Computed values

With r2SCAN0, we obtain for ZnPbSeTe (space group Cc, monoclinic) (in the CdZnSeTe lattice) a calculated band gap of 1.69 eV.
With GGA-PBEsol, we obtain for AlNi2Ca (space group P4/mmm, tetragonal) a calculated band gap of 0.00 eV.
Calculations on VMo2Si2 (space group P4/mbm, tetragonal) (in the Ti2VSi2 lattice) with r²SCAN yield a calculated band gap of 0.00 eV.
With rev-vdW-DF2, we obtain for IrRu (space group P-3m1, trigonal) (ε_biax = -2% in the (0001) plane) a calculated band gap of 0.00 eV.
Calculations on MoSnS2Te2 (space group P-3m1) with r2SCAN+rVV10 yield a calculated band gap of 0.00 eV.
With HSE, we obtain for Cu4TaMg (space group F-43m, cubic) a calculated band gap of 0.00 eV.
With HSE, we obtain for MoTaN (space group P4/nmm, tetragonal) (under uniaxial strain of +2% in the [001] direction) a calculated band gap of 0.00 eV.
With HSE12s, we obtain for MnB4 (space group Immm, orthorhombic) (FM configuration) a calculated band gap of 0.00 eV.
Calculations on Pb2CdS2Se (space group Imm2) (+1.5% shear strain between [001] and [100]) with DD-r2SCANH+SOC yield a calculated band gap of 0.88 eV.
Calculations on C2H6Cd (space group P21/c) with rVV10 yield a calculated band gap of 3.47 eV.
With rev-vdW-DF2, we obtain for ZrS2 (space group P-6m2) (remark: doubtful: the gap is so narrow that the bands may be crossed or inverted) a calculated band gap of 0.03 eV. Experimentally, ZrS2 (C6, P-3m1) has a band gap of 1.68 eV (indirect).
Calculations on AuPd2V (space group R-3m, rhombohedral) with LAK yield a calculated band gap of 0.00 eV.
With r²SCAN, we obtain for GaHg2AgTe4 (space group I-42m, tetragonal) (remark: doubtful: the gap is so narrow that the bands may be crossed or inverted) a calculated band gap of 0.12 eV.
Calculations on InCdLiSe3 (space group Cm, monoclinic) (ε_biax = +2% in the (010) plane) with HSEsol yield a calculated band gap of 1.79 eV.
Calculations on SiC2N4 (space group Pn-3m, cubic) (+3% equibiaxial strain in (001), other strain components zero) with HSE yield a calculated band gap of 5.53 eV.
Calculations on Nb2Si2CGe3 (space group Cmm2, orthorhombic) (in the Pb2Si2CGe3 lattice) with HSE yield a calculated band gap of 0.00 eV.
Calculations on rutile WO2 (space group P42/mnm) (at 3 GPa) with HSE yield a calculated band gap of 0.00 eV.
Calculations on Be4RbAs3 (space group P4/mmm, tetragonal) (in the CsBe4As3 lattice) with sX-LDA yield a calculated band gap of 0.83 eV.
With HSE, we obtain for Cs2SiF2Br2Cl2 (space group Fmmm, orthorhombic) a calculated band gap of 5.19 eV.
Calculations on WSe2 (space group P-6m2, hexagonal) ([11-20]–[1-100] shear strain: +3.6%) with mTASK yield a calculated band gap of 1.60 eV. When unstrained WSe2 (P63/mmc) is measured, the band gap is 1.23 eV.
With WC, we obtain for Lu3ZnN (space group P4/mmm) a calculated band gap of 0.00 eV.
Calculations on PtPd5La2Si (space group Cm, monoclinic) with r²SCAN yield a calculated band gap of 0.00 eV.
With HSE06+D3, we obtain for C6H6BFO2 (space group P21/c) (-1% biaxial strain in the (010) plane) a calculated band gap of 4.94 eV.
With GGA-PBEsol, we obtain for ZnAg2SiO4 (space group Pc, monoclinic) a calculated band gap of 0.55 eV.
Calculations on Au2InBi (space group P4/mmm) (-1.5% uniaxial strain along [100]) with HSEsol yield a calculated band gap of 0.00 eV.
With rev-vdW-DF2, we obtain for ordered Bi2S1.5Te1.5 (space group Cm, monoclinic) (ε_biax = +3% in the (0001) plane) (remark: doubtful: it relaxed to a cell whose proportions differ from the given one's by over 8%) a calculated band gap of 0.22 eV. In experiments on unstrained Bi2S1.5Te1.5 (alloy, R-3m), the band gap is 0.2 eV (ARPES at 10-80 K).
With GGA-PBEsol, we obtain for WTaO5 (space group C2/c, monoclinic) (in the VWO5 lattice) a calculated band gap of 0.00 eV.
With HSE12s, we obtain for Al4Cu2AsPSe4 (space group C222, orthorhombic) a calculated band gap of 2.06 eV.
With WC, we obtain for TiLi2F6 (space group P4_2/mnm, tetragonal) a calculated band gap of 4.60 eV.
With HSE12s+SOC, we obtain for W2Nb5 (space group R-3m, rhombohedral) a calculated band gap of 0.00 eV.
Calculations on ordered GaTe0.5Se0.5 (space group P3m1, trigonal) (ordered, space group P3m1, 33% unlike pairs) with evGW@r2SCAN yield a calculated band gap of 1.39 eV. As measured, GaTe0.5Se0.5 (alloy, monoclinic, C2/m) has a band gap of 1.8 eV (nanostructure, photoluminescence).
Calculations on La2YCu3O6 (space group C2/m) (+1.5% biaxial strain in the (001) plane) with HSE yield a calculated band gap of 3.87 eV.